delafossite AgTaN2 (R-3m)
functional: DFT (r2SCAN)
volume: 13.5 Å³/atom

Cr2NiO3 (P-3m1)
functional: DFT (PBE)
net magnetic moment: 0.00 μB/atom

Ti2Si3C5 (P3m1), +1% uniaxial strain along [0001]
functional: DFT (r2SCAN)
remark: doubtful: it includes the strain energy of another functional's geometry
energy relative to the unstrained cell: 0.365 meV/atom

Ba2O9SrTi3 (P4mm)
functional: DFT (PBE)
formation energy: -3.11 eV/atom

GeSi (Pmm2), +3% equibiaxial strain in (001), other strain components zero
functional: DFT (LDA)
mean distance to the nearest neighbour: 2.416 Å
shortest distance from Ge to its first shell of neighbours: 2.427 Å
longest distance from Ge to its first shell of neighbours: 2.478 Å

AlAs3Ga2 (Imm2), +1.6% [010] uniaxial strain
functional: DFT (PBEsol)
hole mass (harmonic mean over directions): 0.089 m_e

InN2Sc (R-3m), +4.5% uniaxial deformation along [1-100], cell otherwise fixed
functional: DFT (PBE)
theoretical smallest direct gap: 1.812 eV

HgPtSi (F-43m)
functional: DFT (PBEsol)
lowest optical phonon at the zone centre (negative if imaginary): 148.2 cm⁻¹

Sc4AlN5 (R-3m)
functional: PET-MAD-S 1.6 (machine-learned potential)
shear modulus (Hill average): 163.8 GPa
Young's modulus (Hill average): 390.1 GPa
elastic constant C11: 435.5 GPa
elastic constant C12: 110.3 GPa
elastic constant C13: 84.43 GPa
elastic constant C33: 461.6 GPa

CLi (Immm), +3% [001] uniaxial strain
functional: PBE+D3(BJ)
energy relative to the unstrained cell: 2.563 meV/atom
uniaxial stress, positive in tension: 2.504 GPa

GePd2Si (Pmc2_1)
functional: SevenNet-0 (machine-learned potential)
volume: 15.7 Å³/atom

C2N3V2W3 (Pm), (001) plane strained biaxially by -3%
functional: DFT (LDA)
lattice constant a: 4.723 Å
lattice constant b: 2.659 Å
lattice constant c: 7.543 Å
density: 13.28 g/cm³
mean distance to the nearest neighbour: 2.065 Å
shortest distance from W to its first shell of neighbours: 2.091 Å

Ta3Ti3C4 (P3m1)
functional: MACE-MPA-0 (machine-learned potential)
volume: 12.8 Å³/atom

Mo3S8Ta (P-6m2), -1.5% equibiaxial strain in (0001), other strain components zero
functional: DFT (LDA)
theoretical band gap: 0.00 eV

AlAs2Br2V (I-4m2), (001) plane strained biaxially by +3%
functional: DFT (PBE)
remark: doubtful
density of states within about 0.2 eV of the Fermi level: 1.104 states/eV per atom

gallium arsenide (GaAs), +3% [110] uniaxial strain
functional: SevenNet-0 (machine-learned potential)
lowest optical phonon at the zone centre (negative if imaginary): 211.4 cm⁻¹

alpha-silicon nitride, (11-20) plane strained biaxially by -1%
functional: DFT (PBEsol)
volume: 10.4 Å³/atom
measured: unstrained Si3N4 (P31c): volume = 10.49 Å³/atom (diffraction)

Cs2S (P63/mmc)
functional: PBE+D3
volume: 40.1 Å³/atom
measured: Cs2S (Pnma): volume = 39.93 Å³/atom (diffraction)

Ba2FeO6V (Pmm2), (100) plane strained biaxially by -3%
functional: PET-OMat-S (machine-learned potential)
volume: 12.9 Å³/atom

gallium phosphide (GaP)
functional: r2SCAN+D3(BJ)
volume: 20.3 Å³/atom
measured: volume = 20.24 Å³/atom (diffraction)

As2Ga6PSb3 (P3m1)
functional: PET-OMat-S (machine-learned potential)
shear modulus (Hill average): 31.56 GPa
Young's modulus (Hill average): 78.62 GPa
elastic constant C11: 96.43 GPa
elastic constant C12: 30.63 GPa
elastic constant C13: 25.31 GPa
elastic constant C33: 108.3 GPa

SnMoSe3S, sheet
functional: DFT (PBE)
density of states within about 0.2 eV of the Fermi level: 0.300 states/eV per atom

BaBiCu (P6_3/mmc), at 1 gigapascals
functional: SCAN
density of states within about 0.2 eV of the Fermi level: 0.092 states/eV per atom

CoAuAg2 (Pmm2)
functional: DFT (PBE)
density of states within about 0.2 eV of the Fermi level: 0.999 states/eV per atom
spin polarisation near the Fermi level: -72.27 %
largest spin moment on one atom: 1.849 μB